Computed values

GW (G0W0 from PBE) predicts that cubic perovskite KNbO3 has a computed min. direct gap of 3.189 eV.

GW (G0W0 from PBE) predicts that orthorhombic ordered Sn0.5Ge0.5Se in No. 26 (+2% uniaxial strain parallel to [100]) has a computed min. direct gap of 1.049 eV.

B3LYP gives tetragonal ordered Cd0.5Zn0.5Se0.5Te0.5 in No. 119 a computed min. direct gap of 1.424 eV.

WC predicts that monoclinic CuInW2O8 in No. 15 (-1.2% (100) biaxial strain) has a computed min. direct gap of 0.751 eV.

HSE06@PBE gives monoclinic HfGeSi4N8 in No. 6 (+2.4% (001) biaxial strain) a computed min. direct gap of 4.409 eV.

mBJ gives tetragonal ordered Mg0.5Cd0.5Te in No. 122 (+2% uniaxial strain parallel to [001]) a computed min. direct gap of 2.582 eV.

DFT (LDA) gives tetragonal ordered In0.5Ga0.5N in No. 115 a computed min. direct gap of 0.454 eV. In the lab, In0.5Ga0.5N (alloy, wurtzite, P63mc) shows a band gap of 1.75 eV (film, 295 K, optical absorption).

RPBE+U predicts that rhombohedral LiYSe2 in No. 166 has a computed min. direct gap of 2.701 eV.

DFT (LDA) gives trigonal SbBN2 in No. 164 a computed min. direct gap of 2.229 eV.

DFT-PBEsol predicts that monoclinic HfZrTiSiO8 in No. 3 (+1% (100) biaxial strain) has a computed min. direct gap of 2.658 eV.

DFT-PBEsol predicts that trigonal MgCd2PAs in No. 156 (remark: doubtful: the gap is so narrow that the bands may be crossed or inverted) has a computed min. direct gap of 0.193 eV.

r2SCAN+D3(BJ) gives trigonal ordered WS0.75SeTe0.25 in No. 156 (P = 1.5 GPa) a computed min. direct gap of 0.866 eV.

GW (G0W0 from PBE) gives trigonal LiAlS2 in No. 156 (+1.5% (0001) biaxial strain) a computed min. direct gap of 3.168 eV.

DFT-HSE06 predicts that Cu2InAlO4 in P2/m (-2.4% biaxial strain in the (001) plane) has a computed min. direct gap of 2.543 eV.

HSE06@PBE gives defect chalcopyrite CdGa2Se4 a computed min. direct gap of 2.262 eV. In the lab, it shows a smallest direct gap of 2.32 eV (thiogallate, 300 K, allowed transition, optical).

PBE0@PBE gives rhombohedral ordered In1.5Al0.5O3 in No. 146 (+3.6% shear deformation between [1-100] and [0001]) a computed min. direct gap of 3.845 eV.